{"compound": "trigonal Ti2C", "space_group": "R-3m", "method": "r²SCAN", "bulk modulus B [GPa]": 144}
{"compound": "InPdPtSc", "space_group": "F-43m", "system": "-3.6% biaxial strain in the (111) plane, other dimensions held", "method": "mBEEF", "density of states N(E) averaged over approximately EF ± 0.2 eV [states/eV per atom]": 0.419, "Fermi-surface average of vF [10⁵ m/s]": 7.212, "energy relative to the unstrained structure [meV/atom]": 51.75, "mean biaxial stress (tension positive) [GPa]": -14.42}
{"compound": "L12 FeNi3", "system": "-3% uniaxial strain along [110]", "method": "GGA-PBEsol", "density of states N(E) averaged over approximately EF ± 0.2 eV [states/eV per atom]": 0.742, "Fermi-surface average of vF [10⁵ m/s]": 2.965, "spin polarization near the Fermi level [%]": -57.81, "largest atomic spin magnetic moment [μB]": 2.845, "energy relative to the unstrained structure [meV/atom]": 10.05, "tension-positive uniaxial stress [GPa]": -10.81, "measured": "unstrained FeNi3 (Cu3Au type, Pm-3m): ordered moment 2.97 μB (for Fe, ordered, neutron diffraction)"}
{"compound": "rutile TaO2", "space_group": "P42/mnm", "method": "r²SCAN", "volume [Å^3/atom]": 12, "measured": "TaO2 (I41/a): volume 11.31 Å³/atom (diffraction)"}
{"compound": "CuTa", "space_group": "Pnma", "method": "LDA", "density of states N(E) averaged over approximately EF ± 0.2 eV [states/eV per atom]": 0.735}
{"compound": "WO2Cl2", "space_group": "Pmc21", "method": "r2SCAN+rVV10", "remark": "without LO-TO splitting", "highest-frequency Γ mode without LO–TO splitting [cm-1]": 1003}
{"compound": "AlMo2Sb3", "space_group": "P-4m2", "system": "on the lattice of Nb2AlSb3", "method": "HSE", "density of states N(E) averaged over approximately EF ± 0.2 eV [states/eV per atom]": 0.616}
{"compound": "CrMo2Fe6Si3", "space_group": "Immm", "method": "GGA-PBEsol", "frequency of the lowest Γ-point optical mode (negative values denote imaginary frequencies) [cm-1]": 27.61}
{"compound": "BaPH", "space_group": "R3m", "method": "LDA", "calculated band-gap energy [eV]": 0.4}
{"compound": "NiPdAg3", "space_group": "P2/m", "system": "at 16 GPa", "method": "EAM (force field)", "volume [Å^3/atom]": 14}
{"compound": "Cu2NiSc3", "space_group": "Cmmm", "system": "-3% biaxial strain in the (001) plane", "method": "r2SCAN+rVV10", "remark": "doubtful", "energy relative to the unstrained structure [meV/atom]": 13.79}
{"compound": "gray antimony (Sb)", "method": "HSE", "volume [Å^3/atom]": 31, "measured": "volume 29.96 Å³/atom (4 K, diffraction)"}